Calculated properties

1. Bi$_2$Sn$_2$Sr (01$\bar{1}$8) in R$\bar{3}$m, #166: r²SCAN work function φ 3.93 eV
2. La$_2$MgNS$_2$ in P$\bar{3}$m1, #164: r²SCAN+rVV10, from the optical spectrum ω$_p$,intra 3.06 eV
3. S$_2$SnZn in P6$_3$mc, #186: r²SCANh formation enthalpy -0.64 eV/atom
4. I$_2$Pt$_2$Se in I4$_1$/amd, #141: r²SCAN formation enthalpy -0.25 eV/atom
5. F$_5$Fe$_4$O$_3$ in Cmcm, #63: r²SCAN+U MFP above which phonons contribute half of κ$_L$ at 300 K from the Boltzmann transport equation with r²SCAN+U 18.6 nm, four-phonon contribution to the total scattering rate of heat-carrying phonons at 300 K (BTE, r2SCAN+U) 9.1 %, fraction of bulk lattice thermal conductivity retained at a grain size of 50 nm (300 K, r2SCAN+U) 70 %
6. AcBeSi (10$\bar{1}$3) in P6$_3$/mmc, #194: r²SCAN surface energy 1.22 J/m2
7. PPbSSb in R3m, #160: r²SCAN net magnetic moment μ 0.00 μB/atom
8. HfO$_2$ (401) in C2/m, #12: r²SCAN surface energy 1.17 J/m2
9. AlO$_6$Ta$_3$ in P6$_3$22, #182: r²SCAN mean atomic volume 10.9 A^3/atom
10. zincblende MgS: r²SCAN+rVV10 mean atomic volume 22.5 A^3/atom [measured: MgS (Fm-3m): volume = 17.61 Å³/atom (diffraction)]
11. Au$_{11}$BaSn in C2/m, #12: r²SCAN incompressibility 100 GPa
12. Ca$_2$FeO$_6$Os in Pca2$_1$, #29: r²SCAN+U with independent particles and r²SCAN+U's gap, where absorption reaches 1 per μm (remark: by direct transitions alone, 0.04 eV above the indirect gap) absorption onset (α = 1 μm⁻¹) 1.31 eV
13. HfPdGe in F-43m: r²SCAN elastic shear modulus 60 GPa, Young's modulus of elasticity 159 GPa
14. Mn2GeSi in P21, (102) surface: r²SCAN work function φ 4.40 eV
15. BPH4 in Pmmn: r²SCAN+rVV10 formation enthalpy -0.17 eV/atom
16. CuIS$_2$Zn$_2$ in P3m1, #156: r²SCAN mean atomic volume 21.9 A^3/atom
17. MoAlSi in P3112: r²SCAN calculated energy band gap 0.00 eV
18. KNbTe$_2$ in R3m, #160: HSE06 calculated energy band gap 1.03 eV
19. CuMgP in F$\bar{4}$3m, #216: r²SCAN formation enthalpy -0.45 eV/atom
20. CdSb$_2$ in P2$_1$/c, #14: r²SCAN+rVV10 κ$_L$ along a at 300 K (BTE, r2SCAN) 2.43 W/mK, component of the lattice thermal conductivity tensor along b at 300 K (DFT-r2SCAN, BTE) 2.17 W/mK, c-axis phonon thermal conductivity κ$_{ph}$ at T = 300 K (Boltzmann transport equation, r²SCAN meta-GGA) 3.23 W/mK, phonon MFP at 50% of cumulative κ$_L$ at 300 K from the Boltzmann transport equation with r2SCAN 120.2 nm, average lattice thermal conductivity κ$_L$ at 300 K without isotope scattering (Boltzmann transport equation, r2SCAN) 2.61 W/mK, relative weight of four-phonon processes in the scattering of heat-conducting phonons at 300 K (r2SCAN Boltzmann transport) 15.0 %
21. TlBi in P3m1: r²SCAN+rVV10 incompressibility 33 GPa
22. LaAcO2Te in Pmmn: DD-r²SCANH with spin-orbit coupling excess of the smallest direct bandgap over the fundamental bandgap at the DD-r2SCANH level 0.00 eV
23. Bi$_2$CoMnO$_6$ in P2$_1$/c, #14: r²SCAN+U DOS effective mass of electrons m$_{de}$ 0.51 m₀, valence-band DOS effective mass 2.37 m₀, smallest vertical gap to the next band up among states near the conduction band edge 0.00 eV, smallest principal value of the conduction-band effective mass tensor 0.61 m₀, m*$_e$ along the heaviest axis 0.96 m₀, energy separation between the CBM and the opposite-spin conduction band edge 1.05 eV
24. Al$_4$Ge$_3$Os$_8$Si$_6$ (21$\bar{1}$) in C2/c, #15: r²SCAN work function φ 4.73 eV